- PbSi4O9 (No. 5): r²SCAN εs 12.4
- Zn2TiSnO6 (No. 146), same cell size and shape as Zn2TiGeO6: SevenNet-l3i5+D3(BJ) (machine-learned potential) (remark: without LO-TO splitting) ω_max(Γ) 797 cm⁻¹
- In5Ga2P3Bi4 (No. 160): GGA-PBEsol formation energy 0.06 eV atom⁻¹
- zinc blende ZnTe: GGA-PBEsol (remark: without LO-TO splitting) ω_max(Γ) 181 cm⁻¹ [expt.: highest zone-centre phonon = 177 cm⁻¹ (zinc blende, single crystal, 300 K, off-resonance Raman)]
- TiSnPtSe6 (P312): optB88-vdW formation energy -0.55 eV atom⁻¹
- AgHSe (Aem2), +3% biaxial strain in the (100) plane, other dimensions held: HSE06+D3(BJ) (remark: doubtful: it relaxed to a cell whose proportions differ from the given one's by over 8%; without LO-TO splitting) ω_max(Γ) 2369 cm⁻¹
- PtSSe (P3m1), at 2 GPa: BEEF-vdW V/N 19.9 Å^3/atom
- KNaSe6At2 (No. 146): GGA-PBEsol softest optical mode frequency at q = 0 (negative if unstable) 11.74 cm⁻¹